Simulation summary

| crystal | symmetry | expt. | functional | result |
|---|---|---|---|---|
| CsHfO2F | Pmma, no. 51 | - | r2SCAN meta-GGA | high-frequency dielectric constant ε_∞ (r2SCAN) 3.68 |
| CdSiP2 | I-42d, no. 122 | formation enthalpy -108.8 kJ/mol | DFT (PBE) | E_form -0.23 eV per atom |
| KInSn2S6 | Cmcm, no. 63 | KInSn2S6 (layered SnS2-derived, trigonal, R-3m): band gap 2.17 eV (powder, 300 K, UV-Vis diffuse reflectance) | HSE06 hybrid DFT | calculated band gap 2.54 eV |
| MgCdSn | F-43m, no. 216 | - | r2SCANh | volume 25.8 Å³ per atom |